First-principles data

Formula  Symmetry  Case  measured  Theory  Remark  Calculated band gap [eV]
CdHgPCl  R3m  freestanding sheet, 2 layers  -  PBEsol+D3(BJ)  -  0.00
α-cesium chloride  -  (110) surface plane, 8.4 Å film  bulk CsCl (Pm-3m): band gap = 8.3 eV  hybrid DFT (HSE06)  -  5.34
YCuTe2  P3m1  (11-20) surface plane, 8.6 Å film  bulk YCuTe2 (low-temperature trigonal, P-3m1): band gap = 0.6 eV (ceramic)  DFT-LDA  -  1.10
tetragonal stannous oxide  -  freestanding sheet, 3 layers  SnO (P4/nmm): optical gap = 4.2 eV (nanostructure, 1 layer, electron energy-loss onset)  PBEsol+D3(BJ)  -  0.46
ordered HfNi4As1.5P0.5  Amm2  -  -  revTPSS  -  0.00
CaZnF4  I4_1/a  -  -  DFT-LDA  -  4.84
Sb2SSeTe  Pm  -  -  r2SCAN+D3(BJ)  -  0.26
fluorite cadmium(II) fluoride  -  -  band gap = 8.0 eV (approximate)  HSE06@PBE  -  4.93
Sr2ZrSnO6  P4/mmm  -  -  DFT-LDA  -  4.02
monoclinic hafnia  P2_1/c  (010) surface plane, 10.4 Å film  bulk HfO2 (monoclinic, P21/c): band gap = 5.8 eV  HSE06@PBE  -  3.31
titania(B)  C2/m  -  band gap = 3.0 eV (TiO2 (B), n-type)  hybrid DFT (HSE06)  -  4.38
lithium zirconium nitride (Li2ZrN2)  P-3m1  (10-11) surface plane, 5.0 Å film  -  HSE06@PBE  -  2.28
antimony sulfide (Sb2S3)  C2/m  freestanding sheet, 2 layers  bulk Sb2S3 (orthorhombic stibnite, Pnma): band gap = 1.7 eV (single crystal, optical absorption)  HSE06@PBE  -  1.69
CdI2-type hafnium disulphide  -  freestanding sheet, 1 layer  bulk HfS2 (P-3m1): band gap = 2.0 eV (indirect)  HSE06@PBE  -  2.13
wurtzite gallium(III) arsenide  P6_3mc  (10-10) surface plane, 13.9 Å film  bulk GaAs (F-43m): band gap = 1.4 eV (300 K)  GLLB-SC  -  1.50
alpha-PbO2-type GeO2  Pbcn  (001) surface, 4.8 Å film  bulk GeO2 (rutile, P42/mnm): band gap = 4.68 eV  HSE06@PBE  -  5.30
wurtzite cadmium sulphide  P6_3mc  -  band gap = 2.42 eV  HSE06@PBE  -  1.97
AuSbTe2  R3m  (11-20) surface plane, 4.1 Å film  -  DFT (PBE)  doubtful: the gap is so narrow that the bands may be crossed or inverted  0.11
Co2CuAl  C2/c  (001) surface plane, 4.1 Å film  -  DFT (PBEsol)  -  0.00
ordered Hf0.5Zr0.5Cl4  P2  -  -  PBE0  -  5.67
tungsten disulphide (WS2)  P6_3/mmc  freestanding sheet, 2 layers  WS2 (P63/mmc): optical gap = 1.98 eV (nanostructure, 1 layer, room-temperature photoluminescence)  HSE06@PBE  -  1.88
YSc3InN5  Imm2  (010) surface plane, 9.2 Å film  -  DFT (PBE)  -  0.79
YTaMo2W2  Imm2  -  -  DFT-LDA  -  0.00
ordered Sn0.5Ge0.5I2  P2/m  -  -  HSE06@PBE  -  2.31